{"formula": "BaIn2S2Se2", "sg": "Cccm", "xc": "PET-OMAD-S (machine-learned potential)", "bulk modulus [GPa]": 29}
{"formula": "α-AuO2F6", "case": "under an applied pressure of 3 GPa", "xc": "r²SCAN+D3(BJ)", "lattice constant a [Å]": 4.781, "unit-cell parameter b [Å]": 4.860, "lattice parameter c [Å]": 4.887, "mass per unit volume [g/cc]": 5.388, "mean NN distance [Å]": 1.733, "shortest O–X distance (X in the first shell) [Å]": 1.134, "measured": "AuO2F6 (P-1): a = 4.935, b = 4.98, c = 5.013 Å (single crystal, 151 K, single-crystal X-ray diffraction, on the paper's own axes)"}
{"formula": "CaMnF6", "sg": "R-3m", "xc": "r²SCAN+rVV10", "remark": "doubtful", "electron band mass [mₑ]": 2.86}
{"formula": "tetragonal PbTiO3", "sg": "P4mm", "xc": "r2SCAN", "remark": "without LO-TO splitting", "highest phonon wavenumber at q = 0 (without LO–TO splitting) [cm^-1]": 741, "measured": "highest zone-centre phonon = 794 cm⁻¹ (tetragonal, single crystal, A1(LO3) mode, Raman)"}